DFT results

- TiZrSr2O6 (space group P4/mmm, no. 123), at 5 GPa: PBE0 calculated band gap 4.6 eV
- CaF2 (space group Pmc2_1, no. 26): revPBE calculated band gap 6.3 eV [expt.: CaF2 (Fm-3m): band gap = 12.0 eV]
- WSSe (space group Cm, no. 8), -1.5% uniaxial strain along [010]: rev-vdW-DF2 calculated band gap 0.9 eV [expt.: WSSe (P3m1): optical gap = 1.84 eV (film, 1 layer, photoluminescence band centre)]
- wurtzite GaAs: GW (G0W0 from PBE) calculated band gap 0.6 eV [expt.: GaAs (zincblende, F-43m): band gap = 1.4 eV]
- AlCl3 (space group C2/m, no. 12), -0.75% biaxial strain in the (001) plane: PBEsol calculated band gap 5.0 eV
- WHfO5 (space group Pm, no. 6), +1.2% shear strain between [010] and [001]: AM05 calculated band gap 1.6 eV
- SrBrI (space group P3m1, no. 156): HSE06@PBE calculated band gap 5.0 eV [expt.: SrBrI (Pnma): optical gap = 5.7 eV (78 K)]
- HgMgSe2 (space group Pm, no. 6), +0.5% biaxial strain in the (001) plane: HSE06@PBE calculated band gap 1.3 eV
- MoS2, nanosheet: LDA calculated band gap 1.8 eV
- Al2YN3 (space group Cmc2_1, no. 36), -1% uniaxial strain along [010]: PBE calculated band gap 2.3 eV
- Ga2InN3 (space group Imm2, no. 44): PBE+D3 calculated band gap 0.6 eV
- Zn4Mg2SSe5 (space group P3m1, no. 156), -0.8% biaxial strain in the (0001) plane: HSE06@PBE calculated band gap 2.5 eV
- Ni3Pd2PtFe2 (space group Pmm2, no. 25), on the lattice of Fe2CoPd2Ni3: PBE calculated band gap 0.0 eV
- BC2N (space group P222_1, no. 17), +2% uniaxial strain along [001]: mBJ calculated band gap 3.4 eV [expt.: unstrained BC2N (phase not stated): band gap = 2.0 eV]
- GeSe2 (space group P3_221, no. 154): PBE+SOC calculated band gap 0.8 eV [expt.: GeSe2 (amorphous): optical gap = 2.2 eV (optical absorption)]
- PbSnO2 (space group P4mm), +3.6% biaxial strain in the (001) plane, other dimensions held: LDA calculated band gap 0.9 eV